- Cu₉NiPt₂ (#65), neutral missing Cu atom (site 3 of 4), 24-atom simulation cell: r2SCAN average DOS within approximately ±0.4 eV of the Fermi level 0.585 states/eV per atom
- Al₂Fe₅Si (#69): PBEsol (remark: doubtful: the average over energy may be far from the value at the Fermi level itself, and can even change the other way) average DOS within approximately ±0.4 eV of the Fermi level 0.758 states/eV per atom
- MoTa₃ (#51): r2SCAN+SOC average DOS within approximately ±0.4 eV of the Fermi level 0.936 states/eV per atom
- Rh₃Y₂Si (#166), neutral B interstitial, 24-atom simulation cell: r2SCAN+D3(BJ) average DOS within approximately ±0.4 eV of the Fermi level 0.438 states/eV per atom
- Sn₂Cu (#225), substitutional Pb impurity at the Sn site, substitution level 1/16: r2SCAN (remark: doubtful) average DOS within approximately ±0.4 eV of the Fermi level 0.456 states/eV per atom
- L12 FeNi₃ (#221): TM average DOS within approximately ±0.4 eV of the Fermi level 0.766 states/eV per atom, degree of spin polarisation around EF -62.03 %, largest single-site spin moment (m_max) 2.912 μ_B; vs lab value: ordered moment = 2.75 μB (for Fe, neutron diffraction)
- L12 Ni₃Mn, substitutional Zn impurity at the Mn site, substitution level 1/8: GAM average DOS within approximately ±0.4 eV of the Fermi level 1.010 states/eV per atom, degree of spin polarisation around EF -44.82 %, total spin magnetic moment of the cell 38.06 μ_B, largest single-site spin moment (m_max) 3.575 μ_B
- Sn₂Pt₉Hf (#123): HSE06 average DOS within approximately ±0.4 eV of the Fermi level 0.229 states/eV per atom
- V₈Nb₃Zr (#156): HSE06 average DOS within approximately ±0.4 eV of the Fermi level 0.969 states/eV per atom
- Co7Ni5 (Pmm2): HSE06 (remark: doubtful: the cells may be in different spin or electronic states, so their differences needn't come from the stated change) average DOS within approximately ±0.4 eV of the Fermi level 0.340 states/eV per atom, degree of spin polarisation around EF -31.83 %, largest single-site spin moment (m_max) 2.083 μ_B
- NiCoTi₂Si₂ (#26), neutral missing Ni atom, 24-atom simulation cell: PBEsol (remark: doubtful: the average over energy may be far from the value at the Fermi level itself, and can even change the other way) average DOS within approximately ±0.4 eV of the Fermi level 0.783 states/eV per atom
- FeCaPC (#129): r2SCAN average DOS within approximately ±0.4 eV of the Fermi level 0.415 states/eV per atom, degree of spin polarisation around EF -37.80 %, largest single-site spin moment (m_max) 1.973 μ_B
- CoRh₃Ti₄ (#123), substitutional vanadium impurity at the Ti site (13-fold site), substitution level 1/16: PBEsol average DOS within approximately ±0.4 eV of the Fermi level 1.108 states/eV per atom, degree of spin polarisation around EF 8.74 %, largest single-site spin moment (m_max) 1.033 μ_B
- AlIn₃N₂P₂ (#8): TM average DOS within approximately ±0.4 eV of the Fermi level 0.070 states/eV per atom
- Ag₂Mo₅ (#139): HSE06 average DOS within approximately ±0.4 eV of the Fermi level 0.651 states/eV per atom
- hexagonal VB₂, substitutional Cl impurity at the B site, substitution level 1/16: LDA average DOS within approximately ±0.4 eV of the Fermi level 0.468 states/eV per atom